According to GGA-PBEsol, Cr2NF in R-3m (on the lattice of Fe2NF) (remark: doubtful) has a mean density of states in a window of roughly ±0.2 eV centred on EF of 0.954 states/eV per atom and a ⟨vF⟩ of 2.060 10⁵ m/s.
According to PET-OMat-S (machine-learned potential), orthorhombic IrPdGeSi in Pmn2_1, #31 has a volume of 15.5 Å³ per atom.
At the GGA-PBEsol level, monoclinic In4NPAs2 in Cm, #8 shows a shortest center-to-vertex distance in the As coordination polyhedron of 2.557 angstrom and a maximum distance from As to its first-shell neighbors of 2.682 angstrom.
According to r2SCAN meta-GGA, monoclinic CoCuAl5 in Cm, #8 (remark: doubtful: it includes the strain energy of another functional's geometry) has an enthalpy of formation of -0.11 eV per atom.
According to GGA-PBE, rhombohedral ordered Ge1.5Si1.5N4 in R-3m, #166 (remark: doubtful) has an enthalpy of formation of -0.32 eV per atom.
At the RPBE level, cubic Al3NiN in Pm-3m, #221 shows a calculated E_gap of 0.00 eV.
At the GGA-PBE level, Zr3TiN2 in Imma (Imm2 order) shows a mean density of states in a window of roughly ±0.4 eV centred on EF of 0.532 states/eV per atom and a total-energy difference E − E(ordered Amm2) of 5.085 meV per atom.
At the GGA-PBE level, rhombohedral Li2TaAsO6 in R3, #146 shows a volume of 9.8 Å³ per atom.
According to GGA-PBEsol, hexagonal Tl3Cl2Br in P-6m2, #187 has an enthalpy of formation of -0.91 eV per atom.
At the PET-OMat-S+D3(BJ) (machine-learned potential) level, monoclinic Cu2ScAlO4 in C2/m, #12 (uniaxial strain ε = -1% along [010]) shows a volume of 11.3 Å³ per atom.
According to SevenNet-0 (machine-learned potential), hcp Co (under biaxial strain of +3.6% in the (0001) plane) (remark: without LO-TO splitting) has a highest optical phonon frequency at Γ of 277 cm⁻¹.
According to r2SCAN meta-GGA, cubic PtAu in Pm-3m, #221 has a bulk modulus of 202 GPa.
According to DFT-LDA, monoclinic Pd2Ni2GeSi3 in Pm, #6 has a mean density of states in a window of roughly ±0.2 eV centred on EF of 0.302 states/eV per atom.
At the DFT-LDA level, trigonal SrMg2Bi2 in P-3m1, #164 (uniaxial strain ε = +1.2% along [11-20]) shows a strain energy per atom of 0.851 meV per atom and a σ (uniaxial, tension positive) of 0.744 GPa.
According to GGA-PBEsol, TaAl5 in R-3c (+2.25% uniaxial strain along [0001]) has a volume of 16.1 Å³ per atom.
According to DFT-LDA, NbWTi2O8 in Cm has a mean density of states in a window of roughly ±0.4 eV centred on EF of 0.174 states/eV per atom.
According to revPBE, Mg2PdZn in P4/mmm (+1% uniaxial strain along [001]) has a lowest optical-branch frequency at the BZ center (negative for an imaginary mode) of 93.92 cm⁻¹.
According to TPSS, marcasite-type RuP2 in Pnnm, #58 (uniaxial strain ε = +1% along [100]) has an electron band mass of 0.66 mₑ.
According to PET-OMat-S (machine-learned potential), tetragonal Ca2MnNiO6 in P4/mmm, #123 (remark: without LO-TO splitting) has a highest optical phonon frequency at Γ of 633 cm⁻¹.
At the vdW-DF-C09 level, monoclinic Mo3Mn3IrPt in Pm, #6 ((001)-plane biaxial strain: +4.5%, cell clamped out of plane) shows a mean density of states in a window of roughly ±0.2 eV centred on EF of 1.189 states/eV per atom.
According to r2SCAN meta-GGA, trigonal Cu2ZrP2 in P-3m1, #164 (uniaxial strain ε = -2.4% along [0001]) has a mean density of states in a window of roughly ±0.2 eV centred on EF of 0.108 states/eV per atom.
At the GGA-PBE level, rhombohedral PbSiP2 in R3m, #160 (constrained to the PbSiAs2 lattice) shows a calculated E_gap of 0.28 eV.
At the MEAM (force field) level, FeAl in Pm-3m (+2.4% biaxial strain in the (001) plane) shows a strain energy per atom of 4.938 meV per atom and an avg. in-plane stress (+ = tension) of 2.718 GPa.
According to GGA-PBEsol, trigonal ordered In0.25Ga0.75N in P3m1, #156 has a unit-cell edge length a of 3.263 angstrom, a c lattice constant of 10.71 angstrom, a mass density of 6.392 g cm⁻³, an average nearest-neighbour interatomic distance of 1.963 angstrom, a shortest center-to-vertex distance in the In coordination polyhedron of 2.075 angstrom and a maximum distance from In to its first-shell neighbors of 2.164 angstrom.
When Al2Au (Fm-3m) is measured, the band gap is 0 eV (a metal, no gap). According to DFT-LDA, fluorite-type Al2Au has a calculated E_gap of 0.00 eV.
At the DFT-LDA level, C14 YOs2 in P63/mmc (-3% biaxial strain in the (0001) plane) shows a mean density of states in a window of roughly ±0.4 eV centred on EF of 0.741 states/eV per atom, a strain energy per atom of 40.83 meV per atom and an avg. in-plane stress (+ = tension) of -13.88 GPa.
Measurements on Cu (Fm-3m) find a volume of 11.81 Å³/atom (diffraction). According to MEAM (force field), Cu has a volume of 11.8 Å³ per atom.
At the DFT-LDA level, Sn2Ta4C3Ge3 in P3m1 shows a mean density of states in a window of roughly ±0.4 eV centred on EF of 0.558 states/eV per atom.
According to LDA (VWN), orthorhombic Mn2PtGa in Pmmm, #47 (uniaxial strain ε = +2% along [010]) has a net spin moment of 0.00 μB per atom.
At the SevenNet-l3i5 (machine-learned potential) level, Pd3Ni3GeSi2 in P-6 (+0.5% biaxial strain in the (0001) plane) shows a strain energy per atom of 0.277 meV per atom and an avg. in-plane stress (+ = tension) of 0.672 GPa.
According to SevenNet-l3i5 (machine-learned potential), Na2Sr6BiSbO12 in R-3 has a volume of 15.5 Å³ per atom.
According to GGA-PBE, monoclinic NbV3Si3Ge in Pm, #6 (remark: doubtful: it includes the strain energy of another functional's geometry) has an enthalpy of formation of -0.27 eV per atom.